DFT results

HfZr2N3 [I4/mmm, #139], biaxial ε∥ = -2%, (100) plane; GGA-PBE; density of states within about 0.2 eV of the Fermi level 0.293 states/eV per atom
wurtzite CdTe; bond-order (force field); volume 34 Å³ per atom [observed: CdTe (F-43m): volume = 34.01 Å³/atom (diffraction)]
CdZn2Se3 [P3m1, #156], P3m1 ordering, 33% unlike pairs; MACE-MPA-0+D3(BJ) (machine-learned potential); volume 25 Å³ per atom
TiO2-B, (001) in-plane biaxial strain of -3%, no out-of-plane cell relaxation; GGA-PBEsol; energy relative to the unstrained cell 34.27 meV/atom; mean in-plane stress, positive in tension -15.90 GPa
ReTe2 [P63/mmc]; rVV10 (remark: without LO-TO splitting); top optical phonon 207 cm⁻¹
alpha-CsPbI3 [Pm-3m]; GGA-PBE; mean electron mass 0.18 electron masses
cubic CeO2, biaxial ε∥ = +1%, (111) plane; GGA-PBEsol (remark: doubtful); mean electron mass 3.25 electron masses
BiVO4 [P4/nbm, #125], biaxial ε∥ = +2%, (001) plane; GGA-PBEsol; energy relative to the unstrained cell 4.939 meV/atom; mean in-plane stress, positive in tension 3.133 GPa
Sn [Pm-3m, #221]; GGA-PBEsol; volume 28 Å³ per atom [observed: Sn (I41/amd): volume = 27.05 Å³/atom (diffraction)]
Al, at 3 gigapascals; GGA-PBEsol; density of states within about 0.2 eV of the Fermi level 0.370 states/eV per atom; mean Fermi velocity 14.91 10⁵ m/s
fluorite-type PtSn2; r²SCAN; density of states within about 0.2 eV of the Fermi level 0.317 states/eV per atom; mean Fermi velocity 9.327 10⁵ m/s; shear modulus (Hill average) 27.55 GPa; Young's modulus (Hill average) 76.00 GPa; elastic constant C11 148.9 GPa; elastic constant C12 83.03 GPa
Rh2S3 [R-3c], at 6 GPa; r²SCAN; lowest optical phonon at the zone centre (negative if imaginary) 166.1 cm⁻¹
alpha-GaPO4 [P3121], +2.4% biaxial strain in the (0001) plane; GGA-PBE; mean electron mass 0.52 electron masses
ordered Hf0.25Zr0.75O2 [Amm2, #38], biaxial ε∥ = -1%, (001) plane; GGA-PBEsol; hole mass (harmonic mean over directions) 1.219 m_e
IrAl3 [Pmm2, #25]; r2SCAN+rVV10; density of states within about 0.2 eV of the Fermi level 0.207 states/eV per atom; mean Fermi velocity 5.039 10⁵ m/s; shear modulus (Hill average) 61.57 GPa; Young's modulus (Hill average) 164.6 GPa; Poisson's ratio (Hill average) 0.336; longitudinal speed of sound in a polycrystal 5.601 km/s
CuAu-ordered GaAs0.5P0.5; GGA-PBE; calculated smallest direct gap 0.784 eV [observed: GaAs0.5P0.5 (alloy, F-43m): smallest direct gap = 2.04 eV (polycrystal, 1e+17 carriers per cm³, 300 K, electroreflectance)]
Cu4VO4 [I-4, #82]; GGA-PBEsol; density 6.191 g/cm³; mean distance to the nearest neighbour 1.875 Å; lattice constant a 7.028 Å; lattice constant c 4.009 Å; mean distance from the Cu site to its 3 nearest neighbours 2.058 Å
SrSc2PbO6 [P4/mmm, #123], at 3 gigapascals; GGA-PBEsol; lattice constant a 4.048 Å; lattice constant c 8.121 Å; density 5.999 g/cm³; mean distance to the nearest neighbour 2.188 Å
ordered Sc0.6In0.4N [R-3m, #166]; GGA-PBEsol; hole mass (harmonic mean over directions) 0.400 m_e
La4LuSc3O12 [P-1, #2], uniaxially strained by -1% along [001]; r²SCAN; mean electron mass 1.42 electron masses
ZrPtS4 [P2/m, #10]; PBE+D3(BJ); mean distance from the Zr site to its 6 nearest neighbours 2.552 Å
V2NbN3 [P-6m2, #187]; LAK (remark: doubtful); density of states within about 0.2 eV of the Fermi level 0.096 states/eV per atom
ordered Si0.5Sn0.5 [P63mc, #186]; GGA-PBE (remark: doubtful: the gap is so narrow that the bands may be crossed or inverted); calculated band gap 0.1 eV
PbSiP2 [R3m], at 2 GPa; PBE+D3(BJ) (remark: doubtful: the k-mesh, or the interpolation on it, may be too coarse; without LO-TO splitting); top optical phonon 550 cm⁻¹
GeAl2O4 [Fd-3m, #227]; GGA-PBEsol; volume 11 Å³ per atom
ordered Sn0.375Ge0.0625Si0.5625 [R3m, #160], uniaxially strained by -1.5% along [11-20]; GGA-PBE; lattice constant c 82.58 Å; density 4.160 g/cm³; mean distance to the nearest neighbour 2.473 Å; shortest distance from Si to its first shell of neighbours 2.360 Å; longest distance from Si to its first shell of neighbours 2.586 Å; mean transverse strain 0.363 %
Zn2PI [P-6m2]; GGA-PBE; density of states at the Fermi level 0.185 states/eV per atom; mean Fermi velocity 5.332 10⁵ m/s
ordered LiTa0.5Nb0.5Se3 [R3, #146]; GGA-PBE; density 5.511 g/cm³; mean distance to the nearest neighbour 2.527 Å; lattice constant a 6.539 Å; lattice constant c 18.59 Å; mean distance from the Se site to its 4 nearest neighbours 2.666 Å
Li7TaO6 [R3, #146]; HSE06@PBE; calculated smallest direct gap 6.763 eV
FeS [P4/nmm], +1.6% biaxial strain in the (001) plane; LDA; density of states within about 0.2 eV of the Fermi level 0.548 states/eV per atom; mean Fermi velocity 2.901 10⁵ m/s; energy relative to the unstrained cell 5.428 meV/atom; mean in-plane stress, positive in tension 3.617 GPa
rock-salt ThC; r²SCAN; density 10.51 g/cm³; mean distance to the nearest neighbour 2.681 Å; lattice constant a 5.363 Å; mean distance from the C site to its 6 nearest neighbours 2.681 Å [observed: density = 10.65 g/cm³ (given as specific gravity), a = 5.346 Å (fcc)]
NaBiHf2O6 [R3, #146], constrained to the NaBiTi2O6 lattice; r²SCAN (remark: doubtful); hole mass (harmonic mean over directions) 2.153 m_e